Computed values

We ran r²SCAN on KSrTiNbO6 in Pmn2_1, no. 31 and found that its volume per atom is 12.5 Å^3/atom.
When MgBe2TeO6 in Pc is calculated with r²SCAN, the volume per atom is 9.9 Å^3/atom.
We ran r²SCAN+U on AgNiPt2O6 in Immm, no. 71 and found that its net magnetic moment μ is 0.10 μB per atom.
In experiments on NaGa3Te5 (R32), the volume is 30.28 Å³/atom (diffraction). When NaGa3Te5 in P1 is calculated with HSEsol, the volume per atom is 31.8 Å^3/atom.
We ran HSE on TeO3 in Imma, no. 74 and found that its calculated smallest direct gap is 2.12 eV.
When Li2FeH4 in I4/mmm, no. 139 is calculated with r²SCAN, the ΔHf is -0.26 eV per atom.
We ran r²SCAN+D4 on Y2H5Cl in R3m, no. 160 and found that its ρ is 3.65 g cm⁻³ and its ΔE vs. competing phases is 58 meV/atom.
We ran r²SCAN on RbMoBr4 in C2/c, no. 15 and found that its ΔHf is -1.19 eV per atom.
When Rb2Eu2Po2O in I4/mmm, no. 139 is calculated with r²SCAN+rVV10, the ΔHf is -1.78 eV per atom.
We ran r²SCAN on CsLiPbTe2 in I-4m2, no. 119 and found that its ρ is 4.96 g cm⁻³ and its cohesive energy is 2.82 eV per atom.
When Ti4ON4 in I4/m, no. 87 (non-spin-polarized) is calculated with GGA-PBE, the bulk modulus B0 is 233 GPa.
We ran HSE on Cs3PS4 in I-43m and found that its calculated smallest direct gap is 3.88 eV.
We ran HSE on BaMgCdAs2 in I-4m2 and found that its calculated smallest direct gap is 1.09 eV.
When BaMnVF6 in R3 is calculated with GGA-PBE, the ΔHf is -2.86 eV per atom.
When NaSiAsO5 in C2/c, no. 15 is calculated with r²SCAN, the calculated smallest direct gap is 3.55 eV.
We ran r²SCAN on SrCu4As2 in R-3m and found that its ΔHf is -0.41 eV per atom.
In the lab, PtO2 (phase not stated) shows a density of 10200 kg/m³ (298 K). When PtO2 in Fd-3m is calculated with HSE, the calculated smallest direct gap is 3.59 eV and the ρ is 9.16 g cm⁻³.
Experiment gives EuCl2 (Pnma) a formation enthalpy of -824 kJ/mol (298 K). When EuCl2 in Fm-3m, no. 225 is calculated with r²SCAN+rVV10, the ΔHf is -2.81 eV per atom.
We ran r²SCAN on KMnCrSe2 in P4_2/mmc, no. 131 and found that its volume per atom is 23.8 Å^3/atom.
We ran r²SCAN+rVV10 on AsSCl in Pnma, no. 62 and found that its ρ is 3.55 g cm⁻³, its ΔE vs. competing phases is 37 meV/atom and its cohesive energy is 2.94 eV per atom.
We ran GGA-PBEsol on CuSeO4 in P4/n, no. 85 and found that its frontier d-band width is 0.69 eV, its dominant hopping parameter t for the frontier d bands is 0.060 eV, its dimensionality of the network of ions linked by large transfer integrals is 2 and its spread in frontier d-orbital energies εd is 0.00 eV.
When MgAl2H8 in P1, no. 1 (non-spin-polarized) is calculated with vdW-DF-cx, the calculated E_gap is 2.96 eV.
When CaZrMoO6 in P2_12_12, no. 18 is calculated with GGA-PBE, the ΔHf is -2.79 eV per atom.
As measured, CdV2O4 (Fd-3m) has a volume of 11.74 Å³/atom (diffraction). When CdV2O4 in I4_1/amd, no. 141 is calculated with GGA-PBE, the volume per atom is 11.8 Å^3/atom.